- CsO (Cmce): GAM calculated bandgap energy 1.69 eV
- Hf4TaW3Si4 (I-42m): PET-OMat-S (machine-learned potential) volume per atom 17.3 Å³ per atom
- TiNiGe (Pnma), +1.5% biaxial strain in the (001) plane: DFT-r2SCAN unit cell dimension a 6.322 Å, b lattice parameter 3.780 Å, length of lattice vector c 7.014 Å, crystallographic density Dx 7.101 g/cm^3, average nearest-neighbour interatomic distance 2.453 Å, minimum first-shell coordination distance d_min of Ti 2.630 Å [observed: TiNiGe (Pnma): a = 6.244, b = 3.747, c = 7.147 Å (powder, experimental cell quoted from ICSD 53862, on the paper's own axes); unstrained TiNiGe (NiTiSi type, Pnma): density 7.11 g/cm³ (293 K, X-ray density, X-ray diffraction)]
- La2PtAu (R-3m): PET-OMat-S (machine-learned potential) lowest zone-center optical phonon frequency (negative if imaginary) 66.22 1/cm
- Sc3In2YN6 (Amm2): BEEF-vdW volume per atom 12.7 Å³ per atom
- PtF3 (R-3c): DFT-PBEsol density of states N(E) averaged over approximately EF ± 0.2 eV 0.733 states/eV per atom
- Fe2Pd3Cu (P4/mmm): DFT-r2SCAN volume per atom 13.6 Å³ per atom
- HfZrO4 (Cmmm), +1.5% biaxial strain in the (100) plane: r2SCAN-L volume per atom 13.0 Å³ per atom
- P2S (P2_1/m): rVV10 volume per atom 20.8 Å³ per atom
- RuAgZn2 (P4/mmm), in the RuCuZn2 lattice: DFT-PBEsol (remark: without LO-TO splitting) highest Γ-point phonon frequency 290 1/cm
- BiSb3STe5 (Pm): HISS+SOC (remark: doubtful: the gap is so narrow that the bands may be crossed or inverted) calculated lowest direct band-gap energy E_dir 0.113 eV
- LaNiAgGa (R3m): DFT-PBEsol lowest zone-center optical phonon frequency (negative if imaginary) 96.09 1/cm
- tetragonal SiS2 (I-42d), uniaxial [100] strain of -0.5%: DFT-HSE06 calculated lowest direct band-gap energy E_dir 4.328 eV
- HgZn4Te5 (I-4): Stillinger-Weber (force field) stiffness matrix element C44 21.86 GPa, highest phonon frequency at q = 0 for the cell used in the calculation 274.0 1/cm, isotropic Poisson ratio (VRH) 0.334, longitudinal wave speed cL in a polycrystal 3.491 km s⁻¹, aggregate shear-wave velocity VS 1.744 km s⁻¹, θD^el 188.8 K
- Pb2TeSe6 (C2/m): DFT (LDA) volume per atom 25.7 Å³ per atom
- In5PSb4 (R3m): DFT-r2SCAN unit cell dimension a 4.547 Å, length of lattice vector c 55.72 Å, crystallographic density Dx 5.453 g/cm^3, average nearest-neighbour interatomic distance 2.750 Å, minimum first-shell coordination distance d_min of In 2.565 Å, longest In bond length in the first coordination shell 2.846 Å